Within PBEsol, a (111) slab of cubic Ga3Li [Pm-3m] (4.6 Å thin film) is found to have a calculated band-gap energy of 0.00 eV.

monoclinic MoReS4 [Pm] was studied in PBE+D3(BJ) (remark: without LO-TO splitting), where its highest phonon wavenumber at q = 0 (without LO–TO splitting) equals 402 1/cm.

Within PBE+D3(BJ), a sheet of Sb2SeTe2 [R3m] (2 layers) (remark: doubtful) is found to have an ionisation energy of 5.25 eV.

A (10-11) slab of hexagonal In2Na [P6/mmm] (8.3 Å thin film) was studied in r2SCAN (remark: doubtful: it includes the strain energy of another functional's geometry), where its surface formation energy equals 0.40 J m⁻².

hexagonal Ti2Zr [P6/mmm] was studied in PBEsol, where its N(E) within ~0.4 eV of EF equals 1.138 states/eV per atom.

Within PBEsol, a neutral vacant Al site (VAl) (next to 8 Al and 4 Ti) in tetragonal Al6TaTi [P4/mmm] (32-site supercell, all Δμ = 0 relative to the elemental phases) is found to have a formation enthalpy of 2.38 eV.

tetragonal GeMoSi3W [P4mm] was studied in PET-OMat-S (machine-learned potential), where its formation energy from the elements equals -0.29 eV/atom.

Within r²SCAN+D4, a (110) slab of tetragonal BiNa [P4/mmm] (19.2 Å thin film) is found to have a calculated band-gap energy of 0.00 eV. In experiments on bulk BiNa (P4/mmm), the band gap is 0 eV (a metal, no gap).

A sheet of Hf2Pt2SSe7 was studied in PW91 (remark: doubtful), where its electron affinity (EA) equals 4.75 eV.

Within r²SCAN+D4, monoclinic Cd3O4Zn [C2/m] is found to have a calculated band-gap energy of 0.31 eV. As measured, Cd3O4Zn (alloy, Fm-3m) has an optical gap of 2.8 eV.

tetragonal Al3CoTi2 [P4mm] was studied in PBEsol, where its elastic modulus C33 equals 140.8 GPa, its elastic modulus C44 equals 64.90 GPa, its Voigt-Reuss-Hill Poisson ratio ν_VRH equals 0.340, its longitudinal acoustic velocity (polycrystalline average) equals 6.460 km/s, its polycrystalline transverse sound velocity equals 3.184 km/s and its ΘD (elastic) equals 437.0 K.

Within PBE, a (110) slab of orthorhombic Ba2BiIn [Amm2] (7.2 Å thin film) is found to have an electron affinity (EA) of 2.58 eV.

A (010) slab of orthorhombic GeSiZr [Fdd2] (6.8 Å thin film) was studied in PBE, where its work function φ equals 3.56 eV.

CoPd3 [Pm-3m] was studied in PBE, where its N(E) within ~0.2 eV of EF equals 1.624 states/eV per atom, its DOS spin polarization near EF equals -68.34 % and its highest spin moment of any atom equals 2.075 μ_B. When CoPd3 (phase not stated) is measured, the ordered moment is 1.92 μB (for Co, neutron diffraction).

Within PET-MAD-S 1.6+D3(BJ) (machine-learned potential), trigonal Br6MgPbSn [P312] is found to have a formation energy from the elements of -1.32 eV/atom.

A (11-20) slab of hexagonal GeSn [P6_3mc] (H-capped slab of thickness 4.3 Å) was studied in PBE+D3(BJ), where its electron affinity (EA) equals 2.92 eV.

Within rev-vdW-DF2, a sheet of Hf2TiS3Se3 [Cm] (1 layer) is found to have an electron affinity (EA) of 5.58 eV.

A (10-10) slab of alpha-sodium disulfide (17.5 Å thin film) was studied in PBEsol, where its calculated band-gap energy equals 0.20 eV.

Within PET-OMat-S (machine-learned potential), a S substitutional on P (SP) in rhombohedral MoNbP3Ta [R3] (on 1 of 12 sublattice sites) is found to have a ΔE_sub of 0.05 eV.

monoclinic Al2B3P5 [Cm] was studied in LDA, where its calculated lowest direct bandgap equals 0.657 eV.

Within HSE03, a sheet of GaInSe2 (remark: doubtful) is found to have an ionisation energy of 5.61 eV.

Within CHGNet 0.3.0 (machine-learned potential), MgCoF4 [Cmmm] is found to have a modulus of rigidity (Hill average) of 27.68 GPa, an E_VRH of 73.14 GPa, a Voigt-Reuss-Hill Poisson ratio ν_VRH of 0.321, a longitudinal acoustic velocity (polycrystalline average) of 5.299 km/s, a polycrystalline transverse sound velocity of 2.720 km/s and a ΘD (elastic) of 398.6 K.

Hg2PbSnS4 [Cmmm] was studied in SevenNet-0 (machine-learned potential) (remark: doubtful: the cell and its end members may not have kept one structure), where its enthalpy of mixing ΔH_mix from the Cmmm end members Pb3SnS4 and Hg3SnS4 equals 30.07 meV/atom.

Within PET-OMat-S (machine-learned potential), a (100) slab of orthorhombic ClO2PbSb [Cmcm] (8.5 Å thin film) is found to have a surface formation energy of 0.53 J m⁻².